Computed values

DFT-PBE predicts that Ca2NiO6W (Fm-3m) has a net magnetic moment μ of 0.2 μB per atom.

PW91 predicts that cubic SrVO3 (Pm-3m) (spins ferromagnetic) (remark: doubtful) has a net magnetic moment μ of 0.1 μB per atom.

DFT (LDA) gives LaAuCoGe2 (I-4m2) a net magnetic moment μ of 0.3 μB per atom.

r2SCAN+rVV10 gives Fe3InO6 (R3) a net magnetic moment μ of 0.5 μB per atom.

MS2 predicts that Cu2Ga2HfO8Sn (Imm2) (on the lattice of Cu2In2HfSnO8) has a net magnetic moment μ of 0.1 μB per atom.

DFT-PBE gives FeLiO4Pd2 (C2/m) (+2% biaxial strain in the (010) plane) a net magnetic moment μ of 0.3 μB per atom.

DFT-PBE predicts that AgIrCo2 (P4/mmm) has a net magnetic moment μ of 1.1 μB per atom.

DFT-PBE gives CrGeNbO6Sr (F-43m) a net magnetic moment μ of 0.3 μB per atom.

WC predicts that CoMn (R-3m) (remark: doubtful) has a net magnetic moment μ of 0.0 μB per atom.

DFT-PBEsol predicts that lithiophilite (LiMnO4P) (+1.5% uniaxial strain along [001]) (remark: not the ground state) has a net magnetic moment μ of 0.7 μB per atom.

When Fe3Si (Fm-3m) is measured, the saturation moment per atom is 1.2 μB (saturation magnetization). LDA (VWN) gives Fe3Si (Pm-3m) a net magnetic moment μ of 1.4 μB per atom.

DFT-PBE gives a free-standing 2D crystal of O2V a net magnetic moment μ of 0.3 μB per atom.

DFT-PBEsol predicts that O6RuSr2Zr (C2/m) has a net magnetic moment μ of 0.2 μB per atom.

Experimentally, unstrained CoFe (ordered CsCl type, Pm-3m) has a saturation moment per atom of 2.5 μB (298 K, atomically ordered, approximate value). DFT-PBEsol gives CoFe (Cmmm) (+1.5% uniaxial strain along [001]) a net magnetic moment μ of 2.2 μB per atom.

DFT-PBE gives BaMnSe2 (R-3m) (at 6 GPa) a net magnetic moment μ of 1.2 μB per atom.

MS2 gives CrTaNbC3 (P3m1) a net magnetic moment μ of 0.3 μB per atom.

As measured, BaO3Ru (Pm-3m) has a saturation moment per atom of 0.16 μB (3C cubic perovskite). hybrid DFT (HSE06) gives cubic BaO3Ru (remark: doubtful) a net magnetic moment μ of 0.4 μB per atom.

DFT-PBEsol predicts that Fe3MnPd2Pt2 (Pmmm) (-2.4% uniaxial strain along [100]) has a net magnetic moment μ of 1.7 μB per atom.

Experimentally, unstrained Ni0.75Au0.25 (alloy, Fm-3m) has a saturation moment per atom of 0.32 μB (quenched solid solution, from saturation magnetisation extrapolated to 0 K). DFT (LDA) predicts that AuNi3 (R-3m) (+0.75% shear strain between [1-100] and [11-20]) has a net magnetic moment μ of 0.4 μB per atom.

DFT-PBE gives O8Ti3V (P-4m2) (+1.6% uniaxial strain along [001], other dimensions held) a net magnetic moment μ of 0.1 μB per atom.

DFT-PBEsol gives VAlO3 (R-3) (-3% biaxial strain in the (0001) plane) a net magnetic moment μ of 0.2 μB per atom.

DFT (r2SCAN) gives Si8Ti3W4Zr (Pm) (-1.5% uniaxial strain along [100]) (remark: doubtful: the run may have ended in a false, metastable or unconverged electronic or spin state) a net magnetic moment μ of 0.0 μB per atom.

RPBE predicts that CrSr2Te6Ti (P-3m1) has a net magnetic moment μ of 0.3 μB per atom.

DFT (LDA) gives ReSe4W (P-6m2) a net magnetic moment μ of 0.0 μB per atom.

DFT-PBE gives Co2Cu (I4/mcm) a net magnetic moment μ of 1.2 μB per atom.

hybrid DFT (HSE06) predicts that AlCr2NbSe6 (R3) (+0.75% biaxial strain in the (0001) plane) has a net magnetic moment μ of 0.4 μB per atom.

RPBE gives FeGa2 (P4/mmm) a net magnetic moment μ of 0.7 μB per atom.

WC predicts that Sn2HfRuO6 (Fm-3m) has a net magnetic moment μ of 0.2 μB per atom.

DFT-PBEsol predicts that AgAu2Co (C2/m) (+1.6% uniaxial strain along [100]) has a net magnetic moment μ of 0.4 μB per atom.

DFT-PBE gives Bi2MnSr (I-4m2) (+2.25% uniaxial strain along [110], other dimensions held) a net magnetic moment μ of 0.0 μB per atom.

r2SCAN+rVV10 gives O5RbV2 (Pmmn) a net magnetic moment μ of 0.1 μB per atom.

DFT-PBE gives AlCoNiTi (P4mm) a net magnetic moment μ of 0.2 μB per atom.